{"formula": "ordered MoS0.5Se1.5", "case": "atomically thin sheet, in-plane ε_xx = ε_yy = +0.75%", "xc": "rSCAN", "energy relative to the unstrained cell [meV/atom]": 1.386, "mean in-plane stress, positive in tension [N/m]": 1.106}
{"formula": "AgCu3As4S4", "sg": "Pm", "xc": "GGA-PBEsol", "shortest distance from Cu to its first shell of neighbours [Å]": 2.254, "longest distance from Cu to its first shell of neighbours [Å]": 2.396}
{"formula": "PbGeC2", "sg": "P-4m2", "case": "under uniaxial strain of +2% in the [110] direction", "xc": "HSE06@PBE", "calculated band gap [eV]": 1.02}
{"formula": "Sn8SSe3Te4", "sg": "C2/m", "xc": "optB88-vdW", "remark": "doubtful: the gap is so narrow that the bands may be crossed or inverted", "calculated smallest direct gap [eV]": 0.032}
{"formula": "tungsten triselenide (WSe3)", "sg": "P4/mbm", "case": "-0.75% (001) biaxial strain", "xc": "GFN1-xTB (tight binding)", "remark": "doubtful: it relaxed to a cell whose proportions differ from the given one's by over 8%", "energy relative to the unstrained cell [meV/atom]": 0.171, "mean in-plane stress, positive in tension [GPa]": -0.105}
{"formula": "NaAgF2", "sg": "P4/mmm", "xc": "BLYP", "remark": "without LO-TO splitting", "highest zone-center phonon [cm⁻¹]": 264}
{"formula": "Pb3HfTi2O9", "sg": "P4mm", "xc": "GGA-PBEsol", "remark": "doubtful: it relaxed to a cell whose proportions differ from the given one's by over 8%", "formation energy [eV per atom]": -2.50}
{"formula": "Pt3PdFe3", "sg": "R3", "case": "on the lattice of Co3PdFe3", "xc": "GGA-PBE", "density of states within about 0.2 eV of the Fermi level [states/eV per atom]": 1.175, "spin polarisation near the Fermi level [%]": -5.08, "largest spin moment on one atom [μB]": 2.397}
{"formula": "ordered SnS1.5Te0.5", "sg": "C2", "case": "at 1 GPa", "xc": "r²SCAN", "lattice constant a [Å]": 11.79, "lattice constant b [Å]": 5.735, "lattice constant c [Å]": 5.916, "density [g/cm³]": 4.271, "mean distance to the nearest neighbour [Å]": 2.468, "shortest distance from S to its first shell of neighbours [Å]": 2.415}
{"formula": "Li2VSe2", "sg": "P-4m2", "case": "FM", "xc": "LAK", "magnetic moment [μB per atom]": 0.60}
{"formula": "fluorite-type cobalt disilicide", "sg": "Fm-3m", "xc": "LDA", "elastic constant C44 [GPa]": 96.39, "Poisson's ratio (Hill average)": 0.333, "longitudinal speed of sound in a polycrystal [km/s]": 7.659, "transverse speed of sound in a polycrystal [km/s]": 3.834, "elastic Debye temperature [K]": 554.5, "experiment": "C44 84 GPa (single crystal, 298 K, ultrasonic), Debye temperature 520 K (calorimetric, low-temperature specific heat)"}
{"formula": "Nb2Zr2TiN5", "sg": "R-3m", "case": "lattice parameters set to Hf2Zr2TiN5 values", "xc": "rev-vdW-DF2", "remark": "doubtful: the k-mesh, or the interpolation on it, may be too coarse", "density of states within about 0.2 eV of the Fermi level [states/eV per atom]": 0.389}
{"formula": "In5Al2SbAs6", "sg": "Imm2", "xc": "PET-OMAD-S+D3(BJ) (machine-learned potential)", "lowest optical phonon at the zone centre (negative if imaginary) [cm⁻¹]": 29.84}
{"formula": "InGaS3", "sg": "R32", "xc": "GGA-PBE", "hole mass (harmonic mean over directions) [m_e]": 0.644}
{"formula": "ordered Sn0.25Si0.75", "sg": "Fmm2", "case": "lattice parameters set to GeSi3 values", "xc": "GFN1-xTB (tight binding)", "shear modulus (Hill average) [GPa]": 11.75, "Young's modulus (Hill average) [GPa]": 33.99}
{"formula": "trilithium bismuthide (Li3Bi)", "sg": "P63/mmc", "case": "uniaxial strain ∥ [0001]: -2.4%, transverse dimensions constant", "xc": "PBE0", "calculated band gap [eV]": 1.54, "experiment": "unstrained Li3Bi (Fm-3m): band gap 0.7 eV (thermal gap)"}
{"formula": "CrTaS4", "sg": "P-6m2", "xc": "rev-vdW-DF2", "volume [Å³ per atom]": 17.7}
{"formula": "ordered Fe3Ge0.5Si0.5", "sg": "P4/mmm", "case": "-2% (001) biaxial strain", "xc": "GGA-PBE", "volume [Å³ per atom]": 11.6}
{"formula": "2H-SiC", "sg": "P63mc", "case": "started as wurtzite", "xc": "GGA-PBE", "calculated smallest direct gap [eV]": 3.942, "experiment": "SiC (3C, F-43m): smallest direct gap 6.0 eV (298 K)"}
{"formula": "ScBiO3", "sg": "Cm", "xc": "GGA-PBE", "density [g/cm³]": 6.929, "mean distance to the nearest neighbour [Å]": 2.116, "lattice constant a [Å]": 13.59, "lattice constant b [Å]": 3.384, "lattice constant c [Å]": 7.132, "β of the conventional cell [°]": 118.1}
{"formula": "PbTiS3", "sg": "Pm-3m", "case": "at 6 GPa", "xc": "r²SCAN", "volume [Å³ per atom]": 20.3}
{"formula": "HgZn2S2Se", "sg": "P3m1", "xc": "WC", "remark": "doubtful: it includes the strain energy of another functional's geometry", "formation energy [eV per atom]": -0.56}
{"formula": "TaS2", "case": "sheet", "xc": "GGA-PBE", "work function [eV]": 5.91}
{"formula": "ordered Hg0.5Zn0.5Te", "sg": "P3m1", "xc": "SCAN", "remark": "doubtful: the gap is so narrow that the bands may be crossed or inverted", "calculated smallest direct gap [eV]": 0.096}
{"formula": "InGaScAlO6", "sg": "R3", "case": "under uniaxial strain of -0.5% in the [0001] direction", "xc": "GGA-PBEsol", "volume [Å³ per atom]": 10.6}
{"formula": "MnCoB2", "sg": "I-4m2", "xc": "GGA-PBEsol", "magnetic moment [μB per atom]": 0.36, "experiment": "Co0.5Mn0.5B (alloy, Pnma): saturation moment per atom 0.4245 μB (VSM)"}
{"formula": "PdTe2", "sg": "P-3m1", "xc": "GGA-PBEsol", "remark": "without LO-TO splitting", "highest zone-center phonon [cm⁻¹]": 180}
{"formula": "gallium(III) iodide (GaI3)", "case": "atomically thin sheet", "xc": "HSE06+D3(BJ)", "ionization energy [eV]": 6.87}
{"formula": "aluminum orthotantalate (AlTaO4)", "sg": "C2/c", "xc": "GGA-PBE", "remark": "doubtful: it includes the strain energy of another functional's geometry", "formation energy [eV per atom]": -2.80}
{"formula": "MgSnO3", "sg": "R3m", "case": "on the lattice of MgGeO3", "xc": "rev-vdW-DF2", "mean distance to the nearest neighbour [Å]": 1.969, "mean distance from the Sn site to its 6 nearest neighbours [Å]": 2.086}
{"formula": "rhombohedral barium metatitanate", "case": "under uniaxial strain of +0.8% in the [0001] direction", "xc": "GW (G0W0@LDA)", "calculated smallest direct gap [eV]": 4.418, "experiment": "unstrained BaTiO3 (P4mm): smallest direct gap 3.05 eV (298 K, optical absorption)"}
{"formula": "CsAgO", "sg": "I4/mmm", "case": "initially I-4m2", "xc": "GGA-PBEsol", "energy relative to the I4/mmm structure [meV/atom]": -0.01}